Computed values

formula & space group & case & method & result & experiment \\
\hline
Al2 As2 In2 P1 Sb1 & Pm & substitutional Si impurity at the As site (SiAs) (site 2 of 2), 12.5% Si & mBJ & theoretical largest eigenvalue gap in the neighborhood of the Fermi level 0.938 eV; theoretical energy of the lowest unoccupied state relative to the highest occupied state 0.000 eV & - \\
S4 Se2 Sn3 & P-3m1 & substitutional Ga impurity at the Sn site (GaSn) (next to 6 S), 1 in 12 & LDA & theoretical largest eigenvalue gap in the neighborhood of the Fermi level 0.515 eV; theoretical energy of the lowest unoccupied state relative to the highest occupied state 0.000 eV & - \\
Br1 I1 Mg1 & - & nanosheet & PBEsol & theoretical largest eigenvalue gap in the neighborhood of the Fermi level 3.513 eV; theoretical energy of the lowest unoccupied state relative to the highest occupied state 3.513 eV & - \\
kesterite Cu2ZnSnSe4 & I-4 & - & LDA & theoretical largest eigenvalue gap in the neighborhood of the Fermi level 0.447 eV & band gap 1.0 eV (tetragonal) \\
Mg1 O6 Zn5 & Cm & neutral Mg antisite on the Zn site (MgZn) (site 5 of 5), 24-atom cell & PBE & theoretical largest eigenvalue gap in the neighborhood of the Fermi level 1.261 eV; theoretical energy of the lowest unoccupied state relative to the highest occupied state 1.261 eV & - \\
Lu1 Rb1 S2 & R-3m & neutral native S interstitial (S_i), 28-atom cell & HSE06@PBE & theoretical largest eigenvalue gap in the neighborhood of the Fermi level 3.379 eV; theoretical energy of the lowest unoccupied state relative to the highest occupied state 3.379 eV & Lu1 Rb1 S2 (R-3m): band gap 4.0 eV (doped, band edge in photoluminescence excitation) \\
AlSc4N5 & R-3m & neutral N vacancy (site 3 of 3), 40-atom cell & r2SCAN+rVV10 & theoretical largest eigenvalue gap in the neighborhood of the Fermi level 0.311 eV; theoretical energy of the lowest unoccupied state relative to the highest occupied state 0.000 eV & - \\
CdHgBr2I2 & P-4m2 & - & HSE06@PBE & theoretical largest eigenvalue gap in the neighborhood of the Fermi level 2.210 eV; theoretical energy of the lowest unoccupied state relative to the highest occupied state 2.210 eV & - \\
Ge1 O6 Sn1 Zn2 & R3 & - & HSE06@PBE & theoretical largest eigenvalue gap in the neighborhood of the Fermi level 2.867 eV; theoretical energy of the lowest unoccupied state relative to the highest occupied state 2.867 eV & - \\
Al1 Ga1 In1 Sb3 & P1 & - & HSE06@PBE & theoretical largest eigenvalue gap in the neighborhood of the Fermi level 0.772 eV; theoretical energy of the lowest unoccupied state relative to the highest occupied state 0.772 eV & - \\
Ba1 Cd4 P4 Sr1 & C2/m & - & PBE0 & theoretical largest eigenvalue gap in the neighborhood of the Fermi level 2.087 eV; theoretical energy of the lowest unoccupied state relative to the highest occupied state 2.087 eV & - \\
rock-salt MgSe & Fm-3m & neutral Cu interstitial, 32-atom cell & PBE+D3(BJ) & theoretical largest eigenvalue gap in the neighborhood of the Fermi level 1.747 eV; theoretical energy of the lowest unoccupied state relative to the highest occupied state 0.000 eV & undoped MgSe (zincblende, F-43m): band gap 4.0 eV \\
Cd1 In4 Mg1 O8 & F-43m & neutral O vacancy (VO) (next to 3 In and 1 Mg), 28-atom cell & PBEsol & theoretical largest eigenvalue gap in the neighborhood of the Fermi level 0.500 eV; theoretical energy of the lowest unoccupied state relative to the highest occupied state 0.500 eV & - \\
BaSrPI & R3m & - & PBE & theoretical largest eigenvalue gap in the neighborhood of the Fermi level 1.400 eV; theoretical energy of the lowest unoccupied state relative to the highest occupied state 1.400 eV & - \\
Ag2 Br1 Cl3 Na2 & Pmm2 & neutral Cl antisite on the Br site (ClBr), under +2.4% of biaxial strain in the (001) plane (on the ordered crystal's own axes), 32-atom cell & LDA & theoretical largest eigenvalue gap in the neighborhood of the Fermi level 1.774 eV; theoretical energy of the lowest unoccupied state relative to the highest occupied state 1.774 eV & - \\
NaCuO2 & C2/m & F substituting for O, 25% F & LDA & theoretical largest eigenvalue gap in the neighborhood of the Fermi level 1.778 eV; theoretical energy of the lowest unoccupied state relative to the highest occupied state 0.000 eV & - \\
Se1 Te7 W4 & Pm & neutral interstitial H atom (H_i), 24-atom cell & r2SCAN+rVV10 & theoretical largest eigenvalue gap in the neighborhood of the Fermi level 0.713 eV; theoretical energy of the lowest unoccupied state relative to the highest occupied state 0.000 eV & - \\
Al1 In1 N2 & Cm & under +1% of biaxial strain in the (10-10) plane (on the ordered crystal's own axes) & LAK & theoretical largest eigenvalue gap in the neighborhood of the Fermi level 1.571 eV; theoretical energy of the lowest unoccupied state relative to the highest occupied state 1.571 eV & Al0.5In0.5N (alloy, wurtzite, P63mc): optical gap 2.56 eV (film, sputtered on sapphire, degenerate n-type 10^20-10^21 cm-3, Burstein-Moss shifted) \\
Hf1 O8 Ti1 Zr2 & Immm & neutral O vacancy (VO) (next to 1 Hf and 2 Zr), 36-atom cell & PBE & theoretical largest eigenvalue gap in the neighborhood of the Fermi level 2.339 eV; theoretical energy of the lowest unoccupied state relative to the highest occupied state 0.070 eV & - \\
Mg5 O6 Zn1 & Cmmm & - & PBE0@PBE & theoretical largest eigenvalue gap in the neighborhood of the Fermi level 5.558 eV; theoretical energy of the lowest unoccupied state relative to the highest occupied state 5.558 eV & - \\
Al1 Ga1 In2 O6 & P-6m2 & neutral O vacancy (VO) (next to 1 Ga and 3 In), 30-atom cell & PBE & theoretical largest eigenvalue gap in the neighborhood of the Fermi level 0.529 eV; theoretical energy of the lowest unoccupied state relative to the highest occupied state 0.323 eV & - \\
LiNbO3-type lithium tantalate & - & - & HSE06@PBE & theoretical largest eigenvalue gap in the neighborhood of the Fermi level 5.811 eV; theoretical energy of the lowest unoccupied state relative to the highest occupied state 5.811 eV & band gap 4.71 eV (UV absorption edge) \\
magnesium oxide & P42/mnm & - & HSE06@PBE & theoretical largest eigenvalue gap in the neighborhood of the Fermi level 5.051 eV; theoretical energy of the lowest unoccupied state relative to the highest occupied state 5.051 eV & MgO (magnesia, Fm-3m): band gap 7.8 eV \\
Al1 As3 B1 Ga1 & P3m1 & - & r²SCAN & theoretical largest eigenvalue gap in the neighborhood of the Fermi level 0.533 eV; theoretical energy of the lowest unoccupied state relative to the highest occupied state 0.533 eV & - \\
Hf3 O8 Zr1 & I-42m & - & HSE06@PBE & theoretical largest eigenvalue gap in the neighborhood of the Fermi level 6.404 eV; theoretical energy of the lowest unoccupied state relative to the highest occupied state 6.404 eV & - \\
H4 Li2 Pd1 & I4/mmm & neutral Pd antisite on the Li site (PdLi), 28-atom cell & vdW-DF-C09 & theoretical largest eigenvalue gap in the neighborhood of the Fermi level 0.884 eV; theoretical energy of the lowest unoccupied state relative to the highest occupied state 0.000 eV & - \\
B4NP3 & Pmm2 & neutral Li interstitial, 32-atom cell & HSE06 & theoretical largest eigenvalue gap in the neighborhood of the Fermi level 1.411 eV; theoretical energy of the lowest unoccupied state relative to the highest occupied state 0.000 eV & - \\
Mo2 S1 Se3 & P3m1 & - & HSE06 & theoretical largest eigenvalue gap in the neighborhood of the Fermi level 1.274 eV; theoretical energy of the lowest unoccupied state relative to the highest occupied state 1.274 eV & - \\
Ga1 N4 Sc3 & R-3m & - & RPBE & theoretical largest eigenvalue gap in the neighborhood of the Fermi level 0.546 eV; theoretical energy of the lowest unoccupied state relative to the highest occupied state 0.546 eV & - \\
Al5 Ga1 N6 & P31m & - & PBE0@PBE & theoretical largest eigenvalue gap in the neighborhood of the Fermi level 5.601 eV; theoretical energy of the lowest unoccupied state relative to the highest occupied state 5.601 eV & - \\
Li2TaNbO6 & R3 & neutral Li-on-Nb antisite, 40-atom cell & PBE0 & theoretical largest eigenvalue gap in the neighborhood of the Fermi level 4.501 eV; theoretical energy of the lowest unoccupied state relative to the highest occupied state 0.869 eV & - \\
wurtzite magnesium telluride & - & under -0.75% of biaxial strain in the (0001) plane & HSE03 & theoretical largest eigenvalue gap in the neighborhood of the Fermi level 2.954 eV; theoretical energy of the lowest unoccupied state relative to the highest occupied state 2.954 eV & unstrained MgTe (β, wurtzite, P63mc): band gap 3.49 eV (direct) \\